First-principles data

Formula; Symmetry; Case; Functional; Remark; Result; expt.
trigonal CrHfAs2; P-3m1, no. 164; biaxially strained by -1% in the (0001) plane; r2SCAN; -; strain normal to the (0001) plane 0.792 %; -
HfMg; P4/nmm; on the lattice of HfCd; optPBE-vdW; -; theoretical band gap 0.0 eV; -
rhombohedral MgZn4S2Se3; R3m, no. 160; -; vdW-DF3-opt1; -; volume 22 Å³ per atom; -
cubic Ti6PdAu; Pm-3, no. 200; -; MS2; -; energy of formation -0.4 eV per atom; -
rhombohedral NaAlSe2; R-3m, no. 166; -; MACE-MPA-0 (machine-learned potential); -; "elastic constant C44 21.56 GPa; Poisson's ratio (Hill average) 0.253; longitudinal speed of sound in a polycrystal 4.589 km/s; transverse speed of sound in a polycrystal 2.640 km/s; elastic Debye temperature 315.9 K"; -
trigonal BiSc3In2N6; P3m1, no. 156; -; r2SCAN; -; energy of formation -0.9 eV per atom; -
K3Na6As2P; Immm; -1.5% biaxial strain in the (010) plane; r2SCAN; without LO-TO splitting; top optical phonon 210 cm⁻¹; -
tetragonal YRu2AsSi; I4mm, no. 107; -; MS2; -; energy of formation -0.8 eV per atom; -
Ba2HfZrSi2O10; P-1; -; N12-SX; -; theoretical band gap 6.1 eV; -
tetragonal In3GaAl2As6; P-4m2, no. 115; -; PBEsol; -; mean electron mass 0.03 electron masses; -
Hf2MoVN2; Pm; -; PBEsol; -; "longitudinal speed of sound in a polycrystal 5.938 km/s; transverse speed of sound in a polycrystal 3.274 km/s; elastic Debye temperature 463.7 K"; -
rhombohedral Mg4ZnO5; R-3m, no. 166; biaxially strained by +0.8% in the (0001) plane; MS0; -; theoretical smallest direct gap 3.978 eV; -
orthorhombic InS; Pnnm; -; r2SCAN; doubtful: it relaxed to a cell whose proportions differ from the given one's by over 8%; volume 25 Å³ per atom; volume = 23.29 Å³/atom (diffraction)
cubic TiRh7; Fm-3m, no. 225; -; HSE06; -; theoretical band gap 0.0 eV; -
BeH2; I-42d; -1.2% uniaxial strain along [100]; mBJ; -; theoretical smallest direct gap 7.782 eV; -
rhombohedral Cs2Rb2CdP2; R-3m, no. 166; -; PBEsol; doubtful; static permittivity 9; -